Simulation summary

carbon dioxide (No. 5), under biaxial strain of -3% in the (001) plane, other dimensions fixed by r²SCAN+D3(BJ) → ⟨ε_∞⟩ 2.720, polarization-averaged long-wavelength refractive index 1.649; vs lab value: unstrained CO2 (solid, Pa-3): refractive index = 1.41 (at 589 nm)
NbAuAl (P63/mmc) by DFT (PBEsol) → C33 239.6 GPa, C44 82.05 GPa, Drude plasma energy ħω_p averaged over directions 3.259 eV, unscreened plasma energy in the basal plane 3.024 eV, bare c-axis plasma frequency ω_p,c 3.686 eV, bulk resistivity × MFP, directional mean 15.54 10⁻¹⁶ Ω m²
NiAu2In intermetallic (No. 123) by PET-OMat-S (machine-learned potential) → bulk modulus B_0 126 GPa
ScRhCuSi (scandium rhodium copper silicide) (No. 216) by DFT (PBEsol) (remark: without LO-TO splitting) → highest Γ-point phonon frequency 289 1/cm
ordered MgAl0.5Ga1.5O4 (No. 166) by HSE06 hybrid DFT → computed direct gap E_g,dir 5.380 eV, directional harmonic mean hole mass ⟨1/m_h*⟩⁻¹ 1.370 mₑ
ordered Cd0.4Zn0.6S0.6Te0.4 (No. 160) by DFT-LDA (remark: doubtful: it includes the strain energy of another functional's geometry) → ΔH_f -0.53 eV per atom
Cu5AuGa2 (I4/mmm) by DFT (PBEsol) → bulk modulus B_0 152 GPa
B5P3AsSb (No. 160) by DFT (PBEsol) → ΔH_f -0.10 eV per atom
monoclinic indium vanadate (No. 12) by SevenNet-l3i5 (machine-learned potential) (remark: without LO-TO splitting) → highest Γ-point phonon frequency 939 1/cm; vs lab value: InVO4 (Cmcm): highest zone-centre phonon = 918 cm⁻¹ (Raman)
BaRuP (P4/nmm) by HSE06 hybrid DFT → bulk modulus B_0 41 GPa
aluminum telluride (No. 9) by TPSSh → computed direct gap E_g,dir 2.265 eV; vs lab value: Al2Te3 (wurtzite, P63mc): optical gap = 2.2 eV (300 K)
LaNi intermetallic (No. 12) by HSE06 hybrid DFT → N(E) within ~0.4 eV of E_F 0.828 states/eV per atom, highest Γ-point phonon frequency of the simulation cell 241.6 1/cm
ordered Cs2Si0.5Ge0.5S3 (No. 8), at 8 gigapascals by MVS → computed direct gap E_g,dir 3.462 eV
Rb2AuI (Cmcm) by r²SCAN+SOC → electron effective mass m* 0.65 mₑ
ordered Ge0.25Si0.75 (No. 187), in the SnSi3 lattice by r2SCAN meta-GGA → ⟨d_NN⟩ 2.469 angstrom, average distance from the Ge site to its 4 nearest neighbors 2.494 angstrom
Nb3Te2 (I4/mmm), +2% biaxial strain in the (001) plane by rVV10 (remark: doubtful) → energy difference ΔE with respect to the unstrained lattice 13.83 meV/atom
ordered Mg0.75Zn0.25O (No. 12) by DFT (PBEsol) (remark: without LO-TO splitting) → highest Γ-point phonon frequency 550 1/cm
NaGaGeO4 (I-4) by DFT (PBEsol) → ΔH_f -1.84 eV per atom
ordered CaOBr0.25Cl0.75 (No. 8) by rVV10 → ΔH_f -2.37 eV per atom
L12 Co3Pt by HSE06 hybrid DFT → ΔH_f -0.39 eV per atom
BaMn2Bi2 (I4/mmm), at 0.5 GPa by DFT (PBEsol) (remark: without LO-TO splitting) → highest Γ-point phonon frequency 193 1/cm
ZrPtGa (P63/mmc), -0.75% uniaxial strain along [11-20] by HSE06 hybrid DFT (remark: without LO-TO splitting) → highest Γ-point phonon frequency 251 1/cm
MgScNO (Pmma) by HSE06 hybrid DFT → computed energy band gap 3.31 eV
ordered GeS0.8Te0.2 (No. 119) by r2SCAN meta-GGA → lowest zone-centre optic mode frequency (negative when imaginary) -107.4 1/cm
AgCuAl intermetallic (No. 40) by DFT (PBEsol) → N(E) within ~0.2 eV of E_F 0.264 states/eV per atom, polycrystalline shear modulus in the Voigt-Reuss-Hill approximation 41.20 GPa, E_Hill 111.5 GPa, Drude plasma energy ħω_p averaged over directions 7.282 eV, bulk resistivity × MFP, directional mean 9.919 10⁻¹⁶ Ω m², Poisson's ratio from the Hill-averaged bulk and shear moduli 0.354
Ge3N4 (P31c), +2.4% uniaxial strain along [11-20], other dimensions held by MACE-MPA-0+D3(BJ) (machine-learned potential) → energy difference ΔE with respect to the unstrained lattice 6.198 meV/atom, uniaxial stress σ (positive in tension) 6.510 GPa
ordered In0.25Al0.75N (No. 38) by DFT (PBEsol) → computed energy band gap 1.90 eV
silicon diselenide (No. 164), in the SiS2 lattice by r²SCAN+D3(BJ) → lowest zone-centre optic mode frequency (negative when imaginary) 151.7 1/cm
Sr2CuInO3S (P4/nmm), +1.6% biaxial strain in the (001) plane by vdW-DF3-opt1 → volume 16.2 Å^3/atom
Ga3Tl3SeS2Te3 (No. 1) by HSE06+D3(BJ) → volume 25.9 Å^3/atom
ordered Sr2.5Ca0.5GeO (No. 139) by r²SCANh (remark: doubtful: the cell and its end members may not have kept one structure) → alloy formation enthalpy from the Pm-3m parent compounds Ca3GeO and Sr3GeO 12.72 meV/atom
TiNi5P (titanium nickel phosphide) (No. 123) by mBEEF → N(E) within ~0.2 eV of E_F 0.487 states/eV per atom